Compound  Space group  Case  Method  Remark  Result  lab value
Tl  P63/mmc  -  BLYP  -  a-axis lattice constant 3.812 Å; unit-cell parameter c 5.667 Å  a = 3.457, c = 5.525 Å (α)
Os  P63/mmc  -  r2SCAN, Reuss's bound at 300 K  -  bulk modulus B 419 GPa  bulk modulus 418 GPa (hcp)
Cs2 O12 Te1 W3  P63  -  DFT (PBE)  -  bulk modulus B 45 GPa  -
rhombohedral Ni3S2  -  -  r2SCAN+D4  -  spin contribution to the Ni magnetic moment 0.00 μ_B  -
alpha-SnS  Pnma  -  r2SCAN+D3  -  a-axis lattice constant 11.165 Å; lattice parameter b 3.949 Å; unit-cell parameter c 4.458 Å  a = 11.4, b = 4.091, c = 4.21 Å (diffraction, on the paper's own axes)
orthorhombic EuMnO3  -  -  PBEsol, at 300 K with vibrations, on the crystal relaxed again in that  -  atomic volume 11.2 Å³/atom  volume 11.67 Å³/atom (diffraction)
alpha-BeH2  -  -  revPBE+D3  -  a-axis lattice constant 3.867 Å; lattice parameter b 8.584 Å; unit-cell parameter c 7.401 Å  a = 4.16, b = 9.082, c = 7.707 Å (diffraction, on the paper's own axes)
β-BeI2  -  -  B3LYP  it relaxed far from the starting structure  heat of formation -0.74 eV atom⁻¹  BeI2 (phase not stated): formation enthalpy -192.5 kJ/mol, or -0.665 eV/atom (298.15 K)
PbBi2S4  Pnma  -  vdW-DF3-opt2  -  atomic volume 24.9 Å³/atom  volume 25.03 Å³/atom (diffraction)
hcp Er  -  -  r2SCAN+rVV10  -  bulk modulus B 46 GPa  bulk modulus 44.9 GPa (isothermal, piston-cylinder compression)
YbTe  Fm-3m  -  r2SCAN0  -  frequency of the highest optical mode at Γ with LO–TO splitting 144 cm^-1; ω_LO(q → 0) 144 cm^-1  zone-centre LO phonon 145 cm⁻¹ (IR)
orthorhombic GdFeO3  -  -  DFT (PBE)  -  bulk modulus B 165 GPa  bulk modulus 182 GPa (GdFeO3-type perovskite, isothermal, from high-pressure compression)
perovskite RbMnF3  Pm-3m  -  r2SCAN+U  in its own antiferromagnetic order  total magnetic moment per atom 0.00 μB per atom  -
Co2FeGa  Fm-3m  -  PBE+D3  -  total magnetic moment per atom 1.25 μB per atom  saturation moment per atom 1.29 μB
O2 Ru1  P42/mnm  -  B3LYP  -  atomic volume 10.8 Å³/atom  volume 10.45 Å³/atom (diffraction)
half-Heusler ZrCoSb  -  -  r2SCAN+rVV10  -  modulus of elasticity in shear (isotropic) 88.2 GPa; Young's modulus (isotropic average) 221 GPa; orientation-averaged Poisson's ratio 0.254; elastic constant C11 301 GPa; elastic constant C12 74.5 GPa; elastic constant C13 74.5 GPa  Young's modulus 207 GPa (sound velocities)
olivine-type Tm2ZnS4  -  on the r2SCAN structure  PBE0  4f levels left out  calculated direct band gap 4.07 eV  band gap 3.6 eV (olivine type)
Hf2Au  I4/mmm  -  revPBE+D3  -  heat of formation -0.43 eV atom⁻¹  -
beta-SrCN2  R-3m  -  rVV10  -  atomic volume 17.2 Å³/atom  volume 17.12 Å³/atom (293 K, diffraction)
monoclinic NiWO4  -  -  hybrid DFT (HSE06)  -  ε_s 14.8  static permittivity 13.6 (298 K, epsilon22 component, 5-500 kHz)
K2 S1  Fm-3m  on the r2SCAN+rVV10 structure  HISS  -  calculated direct band gap 4.00 eV  -
HgIn2S4  Fd-3m  -  B3LYP  -  a-axis lattice constant 11.106 Å  a = 10.83 Å (spinel)
reedmergnerite (NaSi3BO8)  -  -  r2SCAN0  -  calculated electronic band gap 8.40 eV  -
orthorhombic alpha-CuSCN  -  -  DFT (r2SCAN)  -  heat of formation 0.14 eV atom⁻¹  -
zinc-blende BP  F-43m  -  AM05  -  zone-center transverse-optic mode frequency ω_TO 814 cm^-1  zone-centre TO phonon 800 cm⁻¹ (zincblende, Raman)
C14 TiMn2  -  -  optB86b-vdW  -  a-axis lattice constant 4.693 Å; unit-cell parameter c 7.763 Å  a = 4.81, c = 7.88 Å (MgZn2 type (C14))
La3Se4  I-43d  -  PBE0  -  atomic volume 26.6 Å³/atom  volume 26.56 Å³/atom (diffraction)
matlockite-type SrClF  P4/nmm  -  B3LYP  -  atomic volume 20.7 Å³/atom  volume 19.74 Å³/atom (diffraction)
Ge1 Te4 Zr1  Cmc21  -  vdW-DF-cx  -  calculated direct band gap 0.21 eV  -
Bi2 Cl3 Cs3 I6  P-3m1  -  rev-vdW-DF2  -  a-axis lattice constant 8.244 Å; unit-cell parameter c 9.973 Å  a = 8.244, c = 10.034 Å (trigonal layered <111> halide perovskite, 300 K, synchrotron powder XRD refinement)
orthorhombic NaBF4  -  -  PBE+D3  -  atomic volume 12.2 Å³/atom  volume 12.11 Å³/atom (diffraction)
MoPt2-type VPt2  Immm  -  SCAN  -  atomic volume 14.2 Å³/atom  volume 14.39 Å³/atom (diffraction)